Computed values

According to TPSSh, AlN (Fm-3m) has a calculated band gap of 5.79 eV. Experimentally, AlN (phase not stated) has a band gap of 6.2 eV (extrapolated to 0 K, Varshni fit).
At the PBEsol level, zircon-type HfSiO4 (+2% biaxial (110) strain at constant perpendicular cell length) shows a minimum optical phonon frequency ω_min at the Γ point (imaginary modes negative) of 137.2 cm^-1.
According to HSE06, ordered YTiSi0.75Ge0.25 (I4mm, #107) has an average volume per atom of 20.5 Å3/atom.
According to r²SCAN+D3(BJ)-ATM, LaAu2Zn2 (Fmmm, #69) has an average volume per atom of 20.6 Å3/atom.
According to HSE06, Na2SrSbF (P4/mmm, #123) has a calculated direct gap E_g,dir of 1.656 eV.
At the rVV10 level, Al2N (R-3m) shows an average volume per atom of 11.3 Å3/atom.
At the HSE06+D3(BJ) level, NbTe2Br2 (P-1, #2) shows a calculated direct gap E_g,dir of 1.204 eV.
At the r2SCAN level, orthorhombic NiGe (Pnma) (+1% uniaxial strain along [001]) shows a unit-cell parameter a of 5.279 Å, a b lattice parameter of 3.448 Å, a c lattice constant of 5.864 Å, a D_calc of 8.172 g/cm3, an average nearest-neighbor distance of 2.327 Å and a shortest Ni–neighbor distance in the first coordination shell of 2.327 Å. In the lab, NiGe (Pnma) shows a = 5.4, b = 3.45, c = 5.85 Å (powder, X-ray diffraction, on the paper's own axes).
At the r2SCAN level, Ba2LuFeO6 (Fm-3m, #225) (remark: not the ground state) shows a conduction-band effective mass of 0.96 mₑ.
According to r2SCAN, ordered GaAs0.5P0.5 (P-4m2, #115) (superlattice period 2 + 2) has a calculated band gap of 1.59 eV. As measured, GaAs0.5P0.5 (alloy, F-43m) has a band gap of 2.0 eV (300 K).
At the PBEsol level, Na3TeO3F3 (R3, #146) (6 GPa) shows a minimum optical phonon frequency ω_min at the Γ point (imaginary modes negative) of 136.9 cm^-1.
At the HSE06 level, LaIrGe (P-6m2, #187) shows a minimum optical phonon frequency ω_min at the Γ point (imaginary modes negative) of 60.45 cm^-1.